- ordered Zr₀.₅Ti₀.₅PdSi (No. 160): r2SCAN meta-GGA volume 18 A^3/atom
- Pb5SnZnSe7 (R3m): SOGGA11 volume 27 A^3/atom
- Ru₂Ir₄CoCu (No. 21): MACE-MPA-0 (machine-learned potential) volume 14 A^3/atom
- TiSeS (No. 115): rev-vdW-DF2 volume 26 A^3/atom
- PtAuIn3 (P2/m): DFT (PBEsol) volume 21 A^3/atom
- wolframite InTaO4 (P2/c), +1% biaxial strain in the (001) plane: PET-OMat-S (machine-learned potential) volume 13 A^3/atom [experiment: unstrained InTaO4 (P2/c): volume = 11.98 Å³/atom (diffraction)]
- Sc4GeTe3 (Pm-3m): GAM volume 25 A^3/atom
- Ti₄FeC₂N₃ (No. 160): GFN1-xTB (tight binding) volume 9 A^3/atom
- C₄H₅F₃O₃ (No. 2), under 6 GPa pressure: r²SCAN+D3(BJ) volume 8 A^3/atom
- BaIr₂BAs (No. 107): MS-B86bl volume 19 A^3/atom
- Sr2Ag2PSb (P-6m2), +3% biaxial strain in the (10-10) plane: HSE06 hybrid DFT volume 27 A^3/atom
- C₁₆H₂₂O₈ (No. 2): HSE06+D3(BJ) volume 9 A^3/atom [experiment: volume = 9.77 Å³/atom (293 K, diffraction)]
- C₁₆H₄F₆P₂S₂ (No. 2): HSE06+D3 volume 13 A^3/atom
- VNiSi (P63/mmc): SevenNet-l3i5 (machine-learned potential) volume 12 A^3/atom
- BeSnPSb (Cc): r2SCAN meta-GGA volume 24 A^3/atom
- Cs₂RbAsF₆ (No. 225), (110) plane strained biaxially by +2.4%: HSE06 hybrid DFT volume 22 A^3/atom
- Ni2MnGa (Fm-3m): WC volume 12 A^3/atom
- ordered Sn₀.₈Ge₀.₂Te (No. 139), ε_[001] = -1.5%, uniaxial: PET-OMAD-S (machine-learned potential) volume 29 A^3/atom
- IrPTe (No. 31): MACE-MPA-0 (machine-learned potential) volume 20 A^3/atom
- Cu₄In₃Bi (No. 12): DFT (PBEsol) volume 19 A^3/atom
- CoIrSb2O8 (P-1), -0.75% biaxial strain in the (010) plane: r2SCAN meta-GGA volume 11 A^3/atom
- K₂SeF₂Cl₄ (No. 139): DFT (PBEsol) volume 24 A^3/atom
- MnPd5Si (P4/mmm), +1.2% biaxial strain in the (001) plane: MACE-MPA-0 (machine-learned potential) volume 16 A^3/atom
- MoPdTe4 (P21/c): r2SCAN meta-GGA volume 24 A^3/atom